DFT results

Within r2SCAN+D3(BJ), C$_4$H$_6$I$_2$N$_2$Zn (space group Cmcm, orthorhombic) (at 2 GPa) is found to have a softest optical mode frequency at q = 0 (negative if unstable) of -222.8 cm⁻¹. Pb$_2$TaO$_4$ (space group I4/mmm, tetragonal) was studied in WC (remark: doubtful: it includes the strain energy of another functional's geometry), where its formation energy per atom equals -1.78 eV atom⁻¹. BaMg$_5$Cd$_2$ (space group Immm, orthorhombic) was studied in DFT-r2SCAN, where its DOS within ~0.2 eV of E$_F$ equals 0.507 states/eV per atom. FrKLuAgCl$_6$ (space group F-43m, cubic) was studied in DFT-PBEsol, where its refractive index at a wavelength of 193 nm equals 2.153, its k (193 nm) equals 1.069, its n$_{avg}$ (long-wavelength limit, mean over directions) equals 1.817 and its birefringence (n$_e$ − n$_o$) equals 0.000. Within HSE06+D3(BJ), C$_5$H$_8$BrIN$_2$OSe (space group P-1, triclinic) is found to have an average volume per atom of 13.1 Å³ per atom. SrBi4O6Br2 (space group I4/mmm) was studied in HSE06+D3(BJ), where its elastic tensor component C$_{44}$ equals 31.90 GPa and its Poisson's ratio (Hill) equals 0.236. Within evGW@r2SCAN, silver(I) carbonate (space group P2$_1$/m, monoclinic) (under uniaxial strain of +1% in the [001] direction) is found to have a calculated minimum direct band gap of 3.625 eV. FeCo3N (space group Pm-3m) (+2.4% uniaxial strain along [110], other dimensions held) was studied in DFT-HSE06, where its calculated E$_g$ equals 0.00 eV. Within DFT-PBEsol, SnSiGeO$_6$ (space group P1, triclinic) (under biaxial strain of +2.4% in the (010) plane) (remark: doubtful) is found to have a m$_h$* (harmonic average over directions) of 5.053 m₀. Within rev-vdW-DF2, cinnabar (mercuric sulfide) (at 1 GPa) is found to have a m$_h$* (harmonic average over directions) of 1.123 m₀. Experimentally, unstrained C4N5S3 (P-1) has a volume of 14.26 Å³/atom (293 K, diffraction). C4N5S3 (space group P-1) (-1% uniaxial strain along [010]) was studied in HSE06+D3(BJ), where its average volume per atom equals 13.5 Å³ per atom. Within r2SCAN0, RbErS$_2$ (space group R-3m, rhombohedral) (under uniaxial strain of +2% in the [1-100] direction) is found to have a net magnetization of 0.75 Bohr magnetons per atom. Within MACE-MPA-0 (machine-learned potential), Ba3La6CoIr2 (space group P-31m) is found to have an average volume per atom of 39.2 Å³ per atom. Within DFT-HSE06, Ca$_3$Mg$_2$Li$_2$P$_4$ (space group P-3m1, trigonal) is found to have an onset energy of strong light absorption (abs. coeff. 10/μm) of 3.026 eV, a reflectivity at 589 nm of 24.37 %, a refractive index at a wavelength of 589 nm of 2.950, a k (589 nm) of 0.000, a refractive index at a wavelength of 193 nm of 1.917 and a k (193 nm) of 2.416. Measurements on PbO2 (P42/mnm) find a volume of 13.88 Å³/atom (diffraction). β-lead(IV) oxide (space group P4$_2$/mnm, tetragonal) was studied in DFT (LDA), where its average volume per atom equals 14.3 Å³ per atom. Within DFT-HSE06, Pt$_2$Se$_3$ (space group R-3m, rhombohedral) is found to have a calculated E$_g$ of 0.00 eV.